Calculated properties

CaSn2N2 (space group R-3m) was studied in rev-vdW-DF2, where its min. optical phonon freq. at Γ (imag. as negative) equals 63.02 cm⁻¹.
Pb2HgSnSe4 (space group P2/m) was studied in optPBE-vdW, where its atomic volume equals 29 Å^3/atom.
ordered MgSe0.5Te0.5 (space group I-42d) (under 6 GPa pressure) was studied in HSE, where its calculated E_gap equals 3.6 eV.
ZrTiPd (space group P4/nmm) ((001) plane strained biaxially by -0.8%) was studied in optPBE-vdW, where its atomic volume equals 18 Å^3/atom.
Ga2STe2 (space group Imm2) (under 6 GPa pressure) was studied in r²SCAN, where its static dielectric constant equals 12.
Within QSGW, Hf2P2Se (space group P-3m1) is found to have a calculated E_gap of 0.6 eV.
ordered Sr0.5Ca0.5S (space group P4/mmm) ((001) plane strained biaxially by -1.5%) was studied in r²SCAN, where its a-axis lattice constant equals 4.103 Å, its lattice constant c equals 5.917 Å, its ρ equals 3.198 g/cm3, its average nearest-neighbour interatomic distance equals 2.901 Å, its shortest Sr–X distance (X in the first shell) equals 2.901 Å and its d_max from Sr to its first coordination shell equals 2.959 Å.
Within GGA-PBEsol, BaSrCaAs2 (space group Cmc2_1) is found to have a min. optical phonon freq. at Γ (imag. as negative) of 53.31 cm⁻¹.
magnesium telluride (MgTe) (space group R-3m) (uniaxial strain ε = -2% along [11-20]) was studied in CAM-B3LYP, where its calculated E_gap equals 5.4 eV. Measurements on unstrained MgTe (phase not stated) find a band gap of 3.49 eV.
Within PET-OMat-S (machine-learned potential), scheelite-type hafnium germanate (uniaxial strain ε = +2.4% along [100]) is found to have an atomic volume of 11 Å^3/atom. Measurements on unstrained HfGeO4 (I41/a) find a volume of 10.34 Å³/atom (diffraction).
Within LAK, SnGeSi2O8 (space group Immm) is found to have a calculated E_gap of 3.4 eV.
Cu2SnTe3 (space group Imm2) ((001) plane strained biaxially by -0.8%) was studied in GGA-PBEsol, where its min. optical phonon freq. at Γ (imag. as negative) equals 45.39 cm⁻¹.